Simulation summary

PBE predicts that Nb$_2$TiHf$_2$N$_5$ (I4mm, no. 107) has an average volume per atom of 11.0 Å³/atom.
PET-OMAD-S (machine-learned potential) gives Si3CGe2 (P3m1) an average volume per atom of 17.2 Å³/atom.
As measured, unstrained MgGeO3 (Pbca) has an optical gap of 5.68 eV (polycrystal, 295 K, diffuse reflectance). HSE06@PBE predicts that clinopyroxene MgGeO$_3$ (C2/c, no. 15) (+3.6% uniaxial strain along [001], other dimensions held) has a calculated band gap of 4.28 eV.
r2SCAN gives MnTiCa$_2$O$_6$ (P4/mmm, no. 123) (at 12 GPa) (remark: not the ground state) a calculated band gap of 0.27 eV.
As measured, GaLaO3 (Pnma) has a volume of 11.78 Å³/atom (diffraction). PBEsol predicts that GaLaO$_3$ (Imma, no. 74) has an average volume per atom of 11.7 Å³/atom.
PET-OMat-S (machine-learned potential) predicts that Sn$_2$Cu$_3$Ag$_3$ (Pm, no. 6) (+2% biaxial strain in the (001) plane) has an average volume per atom of 17.2 Å³/atom.
PBE gives AlInSc$_6$N$_8$ (Pmmm, no. 47) (+0.75% uniaxial strain along [100]) an effective mass of electrons of 0.27 m_e.
PBE predicts that PtRuNi₂Si₄ (Pm, #6) has a density of states within about 0.2 eV of the Fermi energy of 0.297 states/eV per atom.
r2SCAN predicts that AlGa$_5$As$_6$ (Cm, no. 8) (+1% biaxial strain in the (001) plane, other dimensions held) has a harmonic average of the effective mass of holes over crystal directions of 0.150 m_e, a strain energy of 2.276 meV/atom and an average in-plane stress (σ$_{xx}$ + σ$_{yy}$)/2 (tensile > 0) of 1.682 GPa.
r2SCAN predicts that Sn3Si5C4Ge4 (P3m1) (at 5 GPa) has a cell parameter a of 3.594 Å, a c-axis length of 24.23 Å, a density of 5.116 g/cm3, an avg. NN distance r$_{NN}$ of 2.139 Å, a shortest center-to-vertex distance in the C coordination polyhedron of 1.874 Å and a longest C bond length in the first coordination shell of 2.197 Å.
PBE predicts that TaY$_2$AsO$_8$ (Cm, no. 8) (-3% biaxial strain in the (100) plane, other dimensions held) has an avg. NN distance r$_{NN}$ of 1.924 Å, a shortest center-to-vertex distance in the O coordination polyhedron of 1.729 Å and a longest O bond length in the first coordination shell of 2.293 Å.
r2SCAN gives Ba2TiZrO6 (P4/mmm) (-1% uniaxial strain along [100]) an effective mass of electrons of 0.67 m_e.